Computed values

V2CuAl (P4/mmm) was studied in r2SCAN, where its cell volume per atom equals 13.5 A^3/atom.

Ti5NbGa4 (P4/mmm, no. 123) was studied in r2SCAN, where its cell volume per atom equals 16.1 A^3/atom.

Cs2SnBr5F (I4mm, no. 107) was studied in r2SCAN+rVV10, where its cell volume per atom equals 33.7 A^3/atom.

Within r2SCAN+rVV10, Lu2CBr2 (P-3m1, no. 164) is found to have a cell volume per atom of 22.0 A^3/atom.

La2Te4SeS (Amm2, no. 38) was studied in r2SCAN+rVV10, where its cell volume per atom equals 29.3 A^3/atom.

SrAg2GeS4 (Pmn2_1, no. 31) was studied in r2SCAN+rVV10, where its cell volume per atom equals 23.5 A^3/atom.

Ti3WC4 (I4/mmm, no. 139) was studied in r2SCAN, where its cell volume per atom equals 10.1 A^3/atom.

YMgNi2 (Amm2, no. 38) was studied in r2SCAN, where its cell volume per atom equals 17.8 A^3/atom.

Within r2SCAN+rVV10, NiPtTe3 (R-3m, no. 166) is found to have a cell volume per atom of 22.9 A^3/atom.

Within r2SCAN, ScVFe (Imma) is found to have a cell volume per atom of 15.9 A^3/atom.

Within r2SCAN+U, Cs2Cu3HfF12 (R-3m, no. 166) is found to have a cell volume per atom of 16.8 A^3/atom.

Within r2SCAN, LaAg(SeO4)2 (P-1) is found to have a cell volume per atom of 14.7 A^3/atom.

CaCuN (C2/c, no. 15) was studied in r2SCAN, where its cell volume per atom equals 15.4 A^3/atom.

Within r2SCAN, Ag5Pd2F12 (P-1) is found to have a cell volume per atom of 14.7 A^3/atom.

Within r2SCAN, Ba2AgO2Cl2 (I4/mmm) is found to have a cell volume per atom of 21.4 A^3/atom.

ZrRh4Zn2In (P4/mmm, no. 123) was studied in r2SCAN, where its cell volume per atom equals 15.1 A^3/atom.

Within r2SCAN+U, Fe2VO3(PO4) (Cm) is found to have a cell volume per atom of 11.6 A^3/atom.

Within r2SCAN, Ag5Ga4 (I4/mmm, no. 139) is found to have a cell volume per atom of 17.4 A^3/atom.

Na2PaNpO6 (P2_1/c, no. 14) was studied in r2SCAN, where its cell volume per atom equals 14.2 A^3/atom.

CeZnIn (P6_3/mmc, no. 194) was studied in r2SCAN, where its cell volume per atom equals 24.9 A^3/atom.

Within r2SCAN, KTl2In3F12 (R-3m, no. 166) is found to have a cell volume per atom of 18.0 A^3/atom.

As measured, CaAlF5 (C2/c) has a volume of 13.09 Å³/atom (diffraction). Within r2SCAN, CaAlF5 (P2_12_12_1, no. 19) is found to have a cell volume per atom of 11.8 A^3/atom.

AuTiS2 (R-3m, no. 166) was studied in r2SCAN, where its cell volume per atom equals 18.9 A^3/atom.

Within r2SCAN, RbPuO3 (Pm-3m, no. 221) is found to have a cell volume per atom of 15.8 A^3/atom.

Ti5Al (P-62m, no. 189) was studied in r2SCAN, where its cell volume per atom equals 16.9 A^3/atom.

ScGe (Immm, no. 71) was studied in r2SCAN, where its cell volume per atom equals 19.3 A^3/atom.

Within r2SCAN, Rh3Zn2Sn (P-3m1, no. 164) is found to have a cell volume per atom of 14.4 A^3/atom.

Within r2SCAN, LiMgGe (Pmmn, no. 59) is found to have a cell volume per atom of 17.4 A^3/atom.

Within r2SCAN, Na2LaInF8 (Pmmm, no. 47) is found to have a cell volume per atom of 13.5 A^3/atom.

TiIr3Ga2 (P4/mmm, no. 123) was studied in r2SCAN, where its cell volume per atom equals 14.2 A^3/atom.

Within r2SCAN, La2RhGa4Sn2 (I4/mmm, no. 139) is found to have a cell volume per atom of 21.9 A^3/atom.

SrCr2PaO8 (I-4m2) was studied in r2SCAN+U, where its cell volume per atom equals 13.9 A^3/atom.